Calculated properties

crystal & symmetry & system & theory & remark & result & measured \\
\hline
ordered KBa$_2$SrCrZr$_{0.5}$Ti$_{0.5}$Ru$_2$O$_{12}$ & C2/m & - & HSE06 hybrid DFT & - & calculated E$_g$ (direct) 2.02 eV & - \\
OsPdS$_3$ & P2/m & - & r²SCAN+rVV10 & - & V/N 17 A^3/atom & - \\
CaSn$_2$Zn & P4/mmm & - & r2SCAN meta-GGA & - & magnetic moment per atom 0.0 μB/atom & - \\
MoO$_7$RhTa & C2 & - & r²SCAN+rVV10 & - & V/N 11 A^3/atom & - \\
B$_6$Bi$_2$O$_9$ & P321 & - & r²SCAN+rVV10 & - & V/N 14 A^3/atom & - \\
GeMoS$_4$Ti & P1 & - & r²SCAN+rVV10 & - & calculated density 4.28 g/cm^3; energy above the convex hull of competing phases 83 meV/atom; cohesive energy per atom 4.89 eV/atom; D(E$_F$) 0.20 per eV per atom & - \\
ordered Mg$_{0.5}$Zn$_{0.5}$S & P2$_1$/c & - & r²SCAN+rVV10 & - & E$_f$ -1.2 eV/atom & - \\
RbTe$_2$Ti & C2/c & - & r2SCAN meta-GGA & - & calculated density 4.06 g/cm^3; energy above the convex hull of competing phases -2 meV/atom; cohesive energy per atom 3.56 eV/atom & - \\
ScZn2Ge3 & P3m1 & - & r2SCAN meta-GGA & - & E$_f$ -0.3 eV/atom & - \\
Co$_2$F$_7$La & P2$_1$/c & - & r²SCAN+U & - & calculated E$_g$ (direct) 3.85 eV & - \\
Hf$_4$Mg$_4$N$_{11}$V$_3$ & C2/m & - & r2SCAN meta-GGA & - & calculated bandgap 0.0 eV & - \\
FeO (iron(II) oxide) & C2/m & - & r2SCAN meta-GGA & - & V/N 10 A^3/atom & FeO (R-3m): volume = 10.07 Å³/atom (8 K, diffraction) \\
Ca$_{11}$La$_3$O$_{14}$Sm$_2$ & P4/mmm & - & r²SCAN0 & 4f levels left out & calculated bandgap 0.0 eV & - \\
(N3S4)(NO3) & P21/c & - & rev-vdW-DF2 & - & E$_f$ 0.1 eV/atom & - \\
LaMn$_4$Sb$_{12}$ & Im$\bar{3}$ & double counting: fixed, kelvin: 600 & PBEsol+DMFT at 600 K with a fixed double counting & - & smaller of the magnetic-ion shares of the valence and conduction band edge states in DMFT, taken as 0 when no gap exists or a wide band sets it 0.00 % & - \\
Ta5Co2C5 & I4/mmm & - & r2SCAN meta-GGA & the magnetic order is undecided & largest local moment 1.74 Bohr magnetons; net magnetization 0.29 T; Fermi-level spin polarization magnitude 15 %; FM stabilisation energy against the most favourable competing order 1 meV per magnetic atom & - \\